- ZrHfS2Se2, atomically thin sheet, biaxially strained in plane by +1%: DFT (PBEsol) average nearest-neighbour interatomic distance 2.578 Å, geometric thickness (center to center of the outermost atoms) 3.179 Å, shortest Zr–neighbor distance in the first coordination shell 2.542 Å, distance from Zr to its farthest first-shell neighbor 2.692 Å
- Li4PCl (#166), -1% (0001) biaxial strain: DFT-LDA total energy per atom referenced to zero strain 0.949 meV atom⁻¹, average of the two in-plane principal stresses (tension taken as positive) -0.900 GPa
- ilmenite FeTiO3, +2.4% (0001) biaxial strain: DFT (PBE) cell parameter a 5.206 Å, lattice parameter c 13.77 Å, ρ 4.677 g/cm³, average nearest-neighbour interatomic distance 1.955 Å, shortest O–neighbor distance in the first coordination shell 1.923 Å, distance from O to its farthest first-shell neighbor 2.183 Å [measured: unstrained FeTiO3 (E2_2, R-3): a = 5.09, c = 14.06 Å; unstrained FeTiO3 (R-3): density = 4.72 g/cm³]
- AlGaN2 (#156), constrained to the InAlN2 lattice: DFT (r2SCAN) electron effective mass 0.19 m_e
- PtSSe (#156), ordered, space group P3m1, 60% unlike pairs: DFT (r2SCAN) density of states within about 0.4 eV of the Fermi energy 0.157 states/eV per atom
- L12 Cu3Au (#221), +1.6% (001) biaxial strain: DFT (PBEsol) mean atomic volume 13.1 Å³/atom [measured: unstrained Cu3Au (Pm-3m): volume = 13.08 Å³/atom (diffraction)]
- chromium diantimonide (CrSb2) (#34), under uniaxial strain of -2.4% in the [010] direction: DFT (PBEsol) total magnetic moment per atom 0.00 μB/atom [measured: unstrained CrSb2 (I4/mcm): saturation moment per atom = 0.4 μB (saturation moment)]
- Ti3Pb2CaO9 (#99): MACE-MPA-0+D3(BJ) (machine-learned potential) bulk modulus B0 95 GPa
- Re2SSe2Te (#156): DFT-LDA density of states within about 0.2 eV of the Fermi energy 0.742 states/eV per atom
- NiPd2Rh (#25): DFT (PBEsol) density of states within about 0.2 eV of the Fermi energy 1.716 states/eV per atom, average Fermi velocity 2.280 10⁵ m/s, spin polarization ratio near the Fermi energy -13.13 %, maximum atom-resolved spin moment 0.707 μ_B
- GeSi4C5 (#119): DFT (PBE) lowest q = 0 optical phonon frequency ν_opt (minus sign if imaginary) 182.6 1/cm
- Ru2CrSi (#225): DFT (PBEsol) (remark: not the ground state) cell parameter a 5.861 Å, ρ 9.311 g/cm³, average nearest-neighbour interatomic distance 2.538 Å